| formula | space group | method | remark | result | expt. |
|---|---|---|---|---|---|
| TlCuCdTe<sub>2</sub> | #119 | r²SCAN+rVV10 | - | atomic volume 27.9 Å³ per atom | - |
| cobaltic fluoride (CoF<sub>3</sub>) | #140 | HSE | - | atomic volume 13.8 Å³ per atom | CoF3 (R-3c): volume = 12.09 Å³/atom (diffraction) |
| GdCo<sub>3</sub>Al<sub>2</sub> | #191 | r²SCAN | - | B<sub>0</sub> 125 GPa | - |
| Li<sub>2</sub>MnSe<sub>2</sub> | #72 | r²SCAN+rVV10 | - | total magnetic moment per atom 0.00 μB per atom | - |
| RbTaB<sub>2</sub>O<sub>6</sub> | #8 | GGA-PBE | - | theoretical E<sub>g</sub> 3.50 eV | - |
| V<sub>4</sub>O<sub>9</sub>(OH) | #39 | r²SCAN+U | - | formation energy from the elements -2.17 eV per atom | - |
| GdYB<sub>4</sub>C<sub>4</sub> | #83 | r²SCAN | - | formation energy from the elements -0.52 eV per atom | - |
| SrGeO<sub>2</sub>(OH)<sub>2</sub> | #9 | HSE | - | theoretical E<sub>g</sub> 5.85 eV | - |
| BaGeTeO<sub>6</sub> | #149 | GGA-PBE | - | atomic volume 15.2 Å³ per atom | - |
| La<sub>3</sub>CrN<sub>5</sub> | #140 | the Wannier-Mott model (on r²SCAN's masses and permittivity) | by the Wannier-Mott model | theoretical E<sub>b</sub> of the optical-gap exciton 0.07 eV | - |
| Ca2BN2Cl | C2/m | r²SCAN | - | formation energy from the elements -1.67 eV per atom | - |
| Co3Ga | Pm-3m | r²SCAN | - | formation energy from the elements 0.01 eV per atom | - |